crystal & space group & system & method & remark & result & measured \\
\hline
WTiO4 & Cmmm & uniaxially strained by +1.6% along [010] & PBE & - & N(E) within ~0.2 eV of EF 0.630 states/eV per atom; strain energy 3.229 meV atom⁻¹; σ_uniaxial (tensile > 0) 5.678 GPa & - \\
W2SnMoSe4Te4 & Cm & biaxially strained by +2% in the (100) plane & r²SCAN+rVV10 & - & N(E) within ~0.4 eV of EF 0.235 states/eV per atom & - \\
rutile-type ZrO2 & - & under biaxial strain of +3.6% in the (001) plane, other dimensions fixed & rigid-ion Morse (force field) & - & strain energy 54.05 meV atom⁻¹; average in-plane stress (σxx + σyy)/2 (tensile > 0) 17.11 GPa & - \\
SiNiGe & P6_3/mmc & - & PBEsol & - & N(E) within ~0.2 eV of EF 0.776 states/eV per atom & - \\
CaSnTi2O6 & P4mm & - & PBEsol & doubtful & conduction-band effective mass 0.83 m₀ & - \\
MgSb2 & I4/mmm & - & PBEsol & - & crystallographic density Dx 6.138 g/cc; mean nearest-neighbour distance 3.128 Å; unit-cell edge length a 3.773 Å; lattice constant c 10.18 Å; d_min(Mg–any atom) 3.128 Å & - \\
Hf3ZrS4Se4 & P3m1 & +2.4% biaxial strain in the (0001) plane & PBE & - & theoretical electronic band gap 0.71 eV & - \\
Rb2LiCr3F12 & R-3m & - & PBE+U & - & net spin moment 0.50 μ_B/atom & - \\
Na2HCl & R-3m & - & revTPSS & - & atomic volume 18.6 A^3/atom & - \\
double perovskite Sr2NiMoO6 & I4/m & under uniaxial strain of +3% in the [100] direction, other dimensions fixed & r²SCAN & - & largest atomic spin magnetic moment 1.679 μB & unstrained Sr2NiMoO6 (I4/m): ordered moment = 1.88 μB (for Ni, 20 K, neutron powder diffraction) \\
ZrTiS6 & - & two-dimensional crystal, in-plane strain: +1.5%, biaxial & HSE06 & doubtful & CBM depth below vacuum 4.85 eV & - \\
W3MoO12 & Pmm2 & +2.25% biaxial strain in the (001) plane, other dimensions held & HSE06@PBE & - & theoretical electronic band gap 1.90 eV & - \\
Ba2ZrTiO6 & P4mm & biaxially strained by -2.4% in the (001) plane & PBE & - & out-of-plane strain ε⊥ for the (001) orientation 4.069 % & - \\
MoSSe & P-3m1 & under biaxial strain of -4.5% in the (0001) plane, other dimensions fixed & MACE-MPA-0+D3(BJ) (machine-learned potential) & - & lowest optical phonon frequency at Γ (imaginary shown as negative) 29.78 cm-1 & - \\
h-BN & P6_3/mmc & uniaxially strained by -0.8% along [11-20] & rev-vdW-DF2 & - & atomic volume 8.9 A^3/atom & unstrained BN (P63/mmc): volume = 9.04 Å³/atom (diffraction) \\
TaSbO5 & Cmcm & - & PBEsol & - & conduction-band effective mass 0.44 m₀ & - \\